{"formula": "W2MoSi6", "sg": "No. 21", "case": "-3.6% (010) biaxial strain, out-of-plane dimension fixed", "xc": "PET-OMat-S (machine-learned potential)", "remark": "without LO-TO splitting", "top zone-centre optical mode [cm-1]": 481}
{"formula": "Ge7Si", "sg": "No. 38", "case": "[001], [100] shear strain component = +2.25%", "xc": "PET-OMAD-S (machine-learned potential)", "minimum optical phonon frequency ω_min at the Γ point (imaginary modes negative) [cm-1]": 57.53}
{"formula": "RuRhCo2", "sg": "No. 123", "xc": "r2SCAN meta-GGA", "computed band-gap energy [eV]": 0.00}
{"formula": "Zr6NbGeO16", "sg": "No. 5", "xc": "MACE-MPA-0 (machine-learned potential)", "GH [GPa]": 33.53, "E_Hill [GPa]": 95.25, "Voigt-Reuss-Hill Poisson ratio ν_VRH": 0.420, "aggregate compressional wave velocity VP [km s⁻¹]": 6.458, "vt (polycrystal) [km s⁻¹]": 2.395, "Debye temperature ΘD from the average sound velocity [K]": 358.9}
{"formula": "Mg2SSe", "sg": "No. 166", "case": "(11-20) biaxial strain, ε = -1.2%", "xc": "mBJ", "computed band-gap energy [eV]": 2.96}
{"formula": "Ti4Si3Ge", "sg": "No. 10", "xc": "DFT (PBEsol)", "average volume per atom [Å³ per atom]": 14.5}
{"formula": "GeMn2O4", "sg": "No. 227", "xc": "r2SCAN meta-GGA", "remark": "not the ground state", "maximum local spin moment [μ_B]": 4.215}
{"formula": "Ga3PAs2", "sg": "P63mc", "xc": "PET-MAD-S 1.6+D3(BJ) (machine-learned potential)", "average volume per atom [Å³ per atom]": 21.6}
{"formula": "HfMoN2", "sg": "No. 187", "xc": "DFT (PBE)", "enthalpy of formation [eV/atom]": -0.84}
{"formula": "MgHfFe2Pt2", "sg": "Imm2", "case": "+2% biaxial strain in the (001) plane", "xc": "DFT (PBE)", "DOS within ~0.2 eV of EF [states/eV per atom]": 0.726, "spin polarization ratio near the Fermi energy [%]": -30.25, "maximum local spin moment [μ_B]": 2.475, "strain energy [meV per atom]": 8.997, "direction-averaged in-plane stress σip (positive for tension) [GPa]": 4.519}
{"formula": "ScY2Al2N5", "sg": "No. 12", "xc": "DFT (PBE)", "ρ_calc [g/cm^3]": 4.758, "mean NN distance [Å]": 2.105, "cell parameter a [Å]": 10.98, "b [Å]": 3.135, "unit cell dimension c [Å]": 7.637, "β (conventional cell) [degrees]": 112.9}
{"formula": "4H-SiC", "sg": "P63mc", "case": "+0.5% biaxial strain in the (10-10) plane", "xc": "DFT (PBEsol)", "static εr": 10.6, "experiment": "unstrained SiC (4H, P63mc): static permittivity 10"}
{"formula": "SnZnSe2", "sg": "No. 187", "xc": "r2SCAN+rVV10", "direction-averaged hole mass mh (harmonic mean) [mₑ]": 0.411}
{"formula": "Pd3Au5", "sg": "No. 99", "xc": "DFT (PBE)", "average volume per atom [Å³ per atom]": 16.9}
{"formula": "AlH3", "sg": "Pnnm", "case": "-4.5% biaxial strain in the (010) plane", "xc": "PET-OMat-S+D3(BJ) (machine-learned potential)", "strain energy [meV per atom]": 12.23, "direction-averaged in-plane stress σip (positive for tension) [GPa]": -4.819}
{"formula": "monoclinic AlNbO4", "sg": "C2/m", "xc": "DFT (PBEsol)", "remark": "doubtful", "effective mass of electrons [mₑ]": 1.30}
{"formula": "Ga3P2As", "sg": "P3m1", "xc": "DFT (PBEsol)", "remark": "doubtful", "orientationally averaged electronic relative permittivity εr,∞": 11.61, "zero-frequency electronic refractive index (directional average)": 3.408}
{"formula": "Li2IrIn", "sg": "No. 216", "xc": "rev-vdW-DF2", "average volume per atom [Å³ per atom]": 15.7, "experiment": "Li2IrIn (Fm-3m): volume 17.01 Å³/atom (diffraction)"}
{"formula": "BaZrPb6", "sg": "No. 123", "xc": "PET-OMat-S (machine-learned potential)", "minimum optical phonon frequency ω_min at the Γ point (imaginary modes negative) [cm-1]": 23.01}
{"formula": "CdSnO3", "sg": "No. 12", "xc": "HSE06@PBE", "computed Eg (direct) [eV]": 2.242, "experiment": "CdSnO3 (Pnma): band gap 3.0 eV (powder)"}
{"formula": "Cu2AgAl", "sg": "No. 225", "xc": "DFT (PBEsol)", "single-crystal elastic constant C44 [GPa]": 77.18, "Voigt-Reuss-Hill Poisson ratio ν_VRH": 0.418}
{"formula": "Ba4Zr3TaO12", "sg": "No. 229", "xc": "DFT (PBEsol)", "DOS within ~0.4 eV of EF [states/eV per atom]": 0.145}
{"formula": "B2 NiAl", "sg": "Pm-3m", "case": "+1.6% biaxial strain in the (110) plane", "xc": "DFT (PBEsol)", "remark": "without LO-TO splitting", "top zone-centre optical mode [cm-1]": 308}
{"formula": "RhCo", "sg": "No. 156", "xc": "rSCAN", "DOS within ~0.2 eV of EF [states/eV per atom]": 1.159, "mean Fermi velocity ⟨vF⟩ [10⁵ m/s]": 3.213, "spin polarization ratio near the Fermi energy [%]": -19.48, "maximum local spin moment [μ_B]": 2.017}
{"formula": "BP", "sg": "No. 216", "case": "at the lattice parameters of BAs", "xc": "MACE-MPA-0 (machine-learned potential)", "aggregate compressional wave velocity VP [km s⁻¹]": 8.869, "vt (polycrystal) [km s⁻¹]": 5.540, "Debye temperature ΘD from the average sound velocity [K]": 756.1, "experiment": "unstrained BP (F-43m): Debye temperature 985 K"}
{"formula": "A15 Zr3Sn", "sg": "No. 223", "xc": "DFT (PBE)", "enthalpy of formation [eV/atom]": -0.35}
{"formula": "TaWC2", "sg": "No. 12", "xc": "r2SCAN meta-GGA", "cell parameter a [Å]": 10.37, "b [Å]": 3.119, "unit cell dimension c [Å]": 8.841, "ρ_calc [g/cm^3]": 14.92, "mean NN distance [Å]": 2.167, "β (conventional cell) [degrees]": 114.8}
{"formula": "Hf4TiWSi2O16", "sg": "No. 115", "xc": "PET-OMat-S (machine-learned potential)", "average volume per atom [Å³ per atom]": 11.9}
{"formula": "CdSnO2", "sg": "No. 99", "case": "at the lattice parameters of PbSnO2", "xc": "rev-vdW-DF2", "mean NN distance [Å]": 2.214, "mean distance between the cadmium site and the 4 closest atoms [Å]": 2.229}
{"formula": "TiPdNi2Ge4", "sg": "No. 6", "xc": "MACE-MPA-0 (machine-learned potential)", "enthalpy of formation [eV/atom]": -0.30}
{"formula": "In2AlGaO6", "sg": "No. 146", "case": "(0001) biaxial strain, ε = -1%", "xc": "DFT (PBE)", "minimum optical phonon frequency ω_min at the Γ point (imaginary modes negative) [cm-1]": 137.2, "orientationally averaged electronic relative permittivity εr,∞": 4.428, "zero-frequency electronic refractive index (directional average)": 2.104, "extraordinary minus ordinary refractive index": -0.053}
{"formula": "In2Ga2SSe3", "sg": "No. 156", "case": "+1.5% [1-100] uniaxial strain, lateral dimensions fixed", "xc": "PBE+D3(BJ)", "mean NN distance [Å]": 2.547, "shortest In–neighbor distance in the first coordination shell [Å]": 2.624, "maximum first-shell bond length around indium [Å]": 2.629}